DFT results

Compound  Symmetry  System  Functional  Remark  Result  experiment
nickel orthosilicate (Ni2SiO4)  Fd-3m, cubic  -  vdW-DF3-opt2  in its own antiferromagnetic order  net magnetization 0.00 μB/atom  -
zincospiroffite (Zn2Te3O8)  -  on the r2SCAN+D4 structure  DFT (r2SCAN)  of the electrons alone, at long wavelengths  refr. index 2.03; birefringence Δn 0.248  -
α-magnesium hydride  P42/mnm, tetragonal  -  MS2  -  a-axis lattice constant 4.467 Å; lattice parameter c 2.984 Å  a = 4.517, c = 3.022 Å (rutile, tetragonal, 300 K, synchrotron powder XRD)
LaAl  Cmcm, orthorhombic  -  hybrid DFT (HSE06)  -  volume 26.6 Å³/atom  -